Calculated properties

Task: estimate the PBE result for a neutral In vacancy (next to 1 In, 1 S and 2 Te) in a sheet of In4TeSeS2 (32-atom cell) (remark: doubtful: the moment doesn't fit the electron count, so bands are partly filled on this k-mesh).
Answer: computed largest energy gap near the Fermi level 0.621 eV and computed electronic gap between occupied and empty levels 0.000 eV

Q: What does PBE give for Mn incorporated on the W sublattice in tetragonal WMoCuAl5 intermetallic in P4/mmm, no. 123 (on 1 of 4 sublattice sites)?
A: The DOS within ~0.4 eV of E_F is 0.225 states/eV per atom, the spin polarization near the Fermi level is 1.97 %, the net μ_spin per cell is 1.296 Bohr magnetons and the maximum local spin moment is 1.818 Bohr magnetons.

Q: What does LDA give for the (100) surface of ZrO2 in P42/nmc (12.7 Å film) (remark: doubtful: it includes the strain energy of another functional's geometry)?
A: The γ_surf is 1.60 J/m2.
Measurements on ZrO2 (tetragonal, P42/nmc) find a mean surface energy of 0.9 J/m² (powder, nanostructure, surface enthalpy, nanocrystalline, area from XRD crystallite size, oxide melt solution calorimetry).

Task: estimate the PBE result for rhombohedral Zr3TaC4 (zirconium tantalum carbide) in R-3m, no. 166.
Answer: DOS within ~0.4 eV of E_F 0.230 states/eV per atom

Q: What does PBEsol give for a neutral Te-on-Ge antisite in ScTaGe2Te2 in P4mm (24-atom cell)?
A: The avg. 1NN radial relaxation around the defect (+ outward, − inward) is 0.091 Å and the maximum host-atom displacement is 0.172 Å.

Q: What does PBE+D3 give for the (110) surface of beta-brass (CuZn) in Pm-3m (12.3 Å film)?
A: The DOS within ~0.2 eV of E_F is 0.292 states/eV per atom.

Q: What does PET-MAD-S 1.6 (machine-learned potential) give for rhombohedral ordered Ga0.2Al0.8As0.8Sb0.2 in R3m, no. 160?
A: The c44 is 33.77 GPa.

Task: estimate the PET-MAD-S 1.6 (machine-learned potential) result for trigonal WSi3C4 in P3m1, no. 156.
Answer: c44 103.1 GPa, Poisson's ratio from the Hill-averaged bulk and shear moduli 0.249, isotropic aggregate V_P 8.175 km s⁻¹, shear sound speed (polycrystalline) 4.728 km s⁻¹ and θ_D from elastic constants 705.1 K

Q: What does rev-vdW-DF2 give for the (0001) surface of hexagonal ScCd3 intermetallic in P63/mmc, no. 194 (thickness t = 4.8 Å)?
A: The electron work function is 4.23 eV.

Task: estimate the PET-MAD-S 1.6 (machine-learned potential) result for InP in P4/nmm.
Answer: cell volume per atom 22.5 A^3/atom
Experimentally, InP (F-43m) has a volume of 25.27 Å³/atom (diffraction).

Task: estimate the PBE result for a neutral Sb self-interstitial in monoclinic ordered AlAs0.75Sb0.25 in Cm, no. 8 (biaxial ε_∥ = +1.2%, (10-10) plane in the ordered lattice's basis, cell size 32 atoms, μ_i at pure-element values) (remark: doubtful: it includes the strain energy of another functional's geometry).
Answer: E_f 3.38 eV

Q: What does LDA give for W incorporated on the Ta sublattice in tetragonal TiTaNbC3 (titanium tantalum niobium carbide) in I4mm, no. 107 (on 1 of 5 sublattice sites)?
A: The DOS within ~0.4 eV of E_F is 0.324 states/eV per atom.